First-principles data

## ScGaN2 (scandium gallium nitride) (Pmc21, #26)
PET-OMAD-S+D3(BJ) (machine-learned potential) results
mean atomic volume: 12 Å3/atom

## CuF2 (copper fluoride), free-standing 2D crystal, on the lattice of AgF2
HSE06 results
net magnetic moment μ: 0.3 μ_B/atom

## rhombohedral TiBaO3
SevenNet-l3i5 (machine-learned potential) results
mean atomic volume: 14 Å3/atom
expt.: volume 12.83 Å³/atom (diffraction)

## Si2GeC (P-4m2, #115), +0.8% uniaxial strain along [110]
LDA results
mean density of states in a window of roughly ±0.2 eV centred on EF: 0.209 states/eV per atom
mean carrier speed at the Fermi energy: 5.084 10⁵ m/s
strain energy: 0.394 meV/atom
σ_uniaxial (tensile > 0): 1.167 GPa

## Ti-Mo-Re compound TiMoRe2 (Fm-3m, #225), -1% biaxial strain in the (110) plane
PBE results
mean atomic volume: 15 Å3/atom

## Al3B5N8 (Pmm2, #25)
LDA results
conduction-band effective mass: 0.65 m_e

## ZrMoC2 (zirconium molybdenum carbide) (P4/mmm, #123), +1.5% biaxial strain in the (001) plane, other dimensions held
r²SCAN results
⟨dNN⟩: 2.245 Å
shortest C–neighbor distance in the first coordination shell: 2.245 Å
maximum first-shell bond length around carbon: 2.305 Å

## W4MoN5 (tungsten molybdenum nitride) (Cm, #8), +2% uniaxial strain along [100]
PBE results
mean atomic volume: 10 Å3/atom